TiSiO4 (Cc) was studied in r2SCAN, where its formation energy per atom equals -3.1 eV/atom.
Within r²SCAN+D3(BJ), a nanosheet of zirconium tin telluride (ZrSnTe4) (-0.8% biaxial strain in its plane) is found to have a vacuum work function of 5.4 eV.
Within PBE, HfZrGe2O8 (I-4, tetragonal) (-4.5% biaxial strain in the (001) plane) is found to have a computed band gap of 4.3 eV.
PtNi3GeSi3 (Pm, monoclinic) was studied in PBEsol, where its V/N equals 13 A^3/atom.
Ru3Pd2Ge2Si3 (Cmmm, orthorhombic) (at 1.5 GPa) was studied in PBE, where its density of states within about 0.2 eV of the Fermi energy equals 0.320 states/eV per atom.
TiCr3O6 (R3) (+2% uniaxial strain along [1-100]) was studied in PBEsol, where its density of states within about 0.2 eV of the Fermi energy equals 0.365 states/eV per atom, its spin polarisation of the electronic states near the Fermi level equals -99.72 %, its maximum site-projected spin moment equals 2.177 Bohr magnetons, its strain energy equals 1.901 meV/atom and its tension-positive uniaxial stress equals 3.526 GPa.
intermetallic MoSn2 (P6222, hexagonal) (+0.8% biaxial strain in the (0001) plane) was studied in PBEsol, where its lattice parameter a equals 5.220 Å, its c equals 7.375 Å, its calculated density equals 9.544 g/cm3, its average distance from each atom to its closest neighbor equals 2.877 Å, its shortest center-to-vertex distance in the Sn coordination polyhedron equals 2.877 Å and its distance from tin to the furthest atom in its first coordination sphere equals 3.067 Å.
barium zirconium tin oxide (Ba3Zr2SnO9) (P-3m1, trigonal) was studied in PBE, where its computed minimum direct energy gap equals 4.070 eV.
Within LDA, ordered W0.5Mo0.5N (Pmm2, orthorhombic) is found to have a density of states within about 0.2 eV of the Fermi energy of 0.502 states/eV per atom and an average vF of 5.707 10⁵ m/s.
Within TPSS, L12 MgAg3 (+1% biaxial strain in the (001) plane) is found to have a density of states within about 0.2 eV of the Fermi energy of 0.289 states/eV per atom, an average vF of 12.45 10⁵ m/s, a strain energy of 1.278 meV/atom and an average of the two in-plane principal stresses (tension taken as positive) of 0.996 GPa.
Ba4FeNiO8 (Pc) (+2.25% biaxial strain in the (001) plane, other dimensions held) was studied in PBE, where its maximum site-projected spin moment equals 2.577 Bohr magnetons, its strain energy equals 6.576 meV/atom and its average of the two in-plane principal stresses (tension taken as positive) equals 2.756 GPa.
intermetallic LaHg2 (P6/mmm, hexagonal) was studied in revPBE+D3(BJ), where its density of states within about 0.2 eV of the Fermi energy equals 0.670 states/eV per atom and its average vF equals 5.736 10⁵ m/s.
CsCl-type LuMg was studied in PET-MAD-S 1.6 (machine-learned potential), where its V/N equals 25 A^3/atom. Experiment gives LuMg (Pm-3m) a volume of 25.89 Å³/atom (diffraction).
H12CuSnN2O6 (P-1, triclinic) (-3% biaxial strain in the (100) plane) was studied in PBEsol+D3(BJ), where its maximum site-projected spin moment equals 0.600 Bohr magnetons.
scheelite SrWO4 (+2.4% uniaxial strain along [001]) was studied in PET-MAD-S 1.6 (machine-learned potential), where its strain energy equals 2.041 meV/atom and its tension-positive uniaxial stress equals 1.878 GPa.
Within PBEsol, a nanosheet of tantalum sulfide (TaS2) (+0.75% biaxial strain in its plane) (remark: without LO-TO splitting) is found to have a highest phonon wavenumber at q = 0 (without LO–TO splitting) of 373 cm-1.
Within PBEsol, Y3BiO4Se2 (Amm2, orthorhombic) (+0.5% biaxial strain in the (010) plane) is found to have an orientationally averaged effective hole mass (harmonic average) of 0.580 m0, a strain energy of 0.390 meV/atom and an average of the two in-plane principal stresses (tension taken as positive) of 0.869 GPa.
Within PBEsol, NiAs-type SnCu (+2.25% uniaxial strain along [0001], other dimensions held) is found to have a density of states within about 0.2 eV of the Fermi energy of 0.325 states/eV per atom, an average vF of 11.21 10⁵ m/s and a tension-positive uniaxial stress of 3.711 GPa.
Within PBE, ordered Mg2Si0.5Ge0.5 (P4/mmm, tetragonal) (+3% uniaxial strain along [100]) is found to have a c of 6.350 Å, a calculated density of 2.477 g/cm3, an average distance from each atom to its closest neighbor of 2.755 Å, a shortest center-to-vertex distance in the Ge coordination polyhedron of 2.760 Å, a distance from germanium to the furthest atom in its first coordination sphere of 2.816 Å and a mean transverse strain ε_trans of -0.537 %.
Within MACE-MPA-0 (machine-learned potential), InAlPAs (Pmm2, orthorhombic) (+0.75% biaxial strain in the (001) plane) is found to have a V/N of 25 A^3/atom.
SiCO4 (P2) (+3% biaxial strain in the (001) plane) was studied in PBE, where its computed band gap equals 6.2 eV.
KLiH2S2 (P-4m2, tetragonal) (at 8 GPa) was studied in PBEsol, where its lattice parameter a equals 5.051 Å, its c equals 3.377 Å, its calculated density equals 2.162 g/cm3, its average distance from each atom to its closest neighbor equals 1.787 Å, its shortest center-to-vertex distance in the K coordination polyhedron equals 2.648 Å and its distance from potassium to the furthest atom in its first coordination sphere equals 2.806 Å.
Within PBEsol, AlYO3 (P3m1) (at 4 GPa) is found to have a V/N of 11 A^3/atom. When AlYO3 (P63/mmc) at ambient pressure is measured, the volume is 12.34 Å³/atom (diffraction).
ordered Hf0.5Zr0.5Se2 (R-3m, rhombohedral) was studied in PBE, where its density of states within about 0.2 eV of the Fermi energy equals 0.318 states/eV per atom.